ZnSnO₃ [R3c, rhombohedral], -2.4% equibiaxial strain in (0001) by DFT-PBE → length of lattice vector a 5.221 angstrom, lattice constant c 14.55 angstrom, density ρ 6.732 g/cm³, mean distance to the closest neighbouring atom 2.012 angstrom, minimum first-shell distance around O 2.002 angstrom, maximum first-shell O–neighbour separation r_max 2.316 angstrom [experiment: unstrained ZnSnO3 (R3c): a = 5.262, c = 14.003 Å (powder)]
ordered Hf₀.₅Zr₀.₅O₂ [P2₁/m, monoclinic], +1% equibiaxial strain in (001) by DFT-PBEsol → length of lattice vector a 5.205 angstrom, b 3.606 angstrom, lattice constant c 7.082 angstrom, density ρ 8.338 g/cm³, mean distance to the closest neighbouring atom 2.059 angstrom, minimum first-shell distance around Hf 2.047 angstrom
NbZrO₄ [P4̄m2, tetragonal] by DFT-PBEsol → length of lattice vector a 3.558 angstrom, lattice constant c 5.060 angstrom, density ρ 6.430 g/cm³, mean distance to the closest neighbouring atom 2.058 angstrom, minimum first-shell distance around Zr 2.074 angstrom, maximum first-shell Zr–neighbour separation r_max 2.074 angstrom
ordered In₀.₇₅Ga₀.₂₅Te₀.₅Se₀.₅ [F222, orthorhombic], +0.75% equibiaxial strain in (010) by DFT-PBE → length of lattice vector a 7.107 angstrom, b 11.64 angstrom, lattice constant c 11.89 angstrom, density ρ 5.587 g/cm³, mean distance to the closest neighbouring atom 2.917 angstrom, minimum first-shell distance around In 2.656 angstrom
ordered TiVSi₁.₅Ge₀.₅ [Pm, monoclinic] by DFT-r2SCAN → length of lattice vector a 4.906 angstrom, b 3.591 angstrom, lattice constant c 6.873 angstrom, density ρ 5.175 g/cm³, mean distance to the closest neighbouring atom 2.454 angstrom, angle between the a and c axes of the conventional cell 110.1 degrees
wurtzite ZnS [P6₃mc, hexagonal] by DFT-PBEsol → length of lattice vector a 3.782 angstrom, lattice constant c 6.208 angstrom, density ρ 4.208 g/cm³, mean distance to the closest neighbouring atom 2.319 angstrom [experiment: a = 3.819, c = 6.247 Å (wurtzite), density 4.09 g/cm³ (wurtzite 2H, X-ray density)]
InGa₄AlP₆ [R3, rhombohedral], +2% equibiaxial strain in (0001) by DFT-PBEsol → length of lattice vector a 6.868 angstrom, lattice constant c 19.06 angstrom, density ρ 3.881 g/cm³, mean distance to the closest neighbouring atom 2.389 angstrom, minimum first-shell distance around Ga 2.368 angstrom, maximum first-shell Ga–neighbour separation r_max 2.425 angstrom
ordered Hf₀.₂₅Ti₀.₇₅O₂ [Cmmm, orthorhombic], +0.75% equibiaxial strain in (010) by DFT-PBEsol → length of lattice vector a 6.600 angstrom, b 6.576 angstrom, lattice constant c 6.071 angstrom, density ρ 5.673 g/cm³, mean distance to the closest neighbouring atom 1.967 angstrom, minimum first-shell distance around O 1.951 angstrom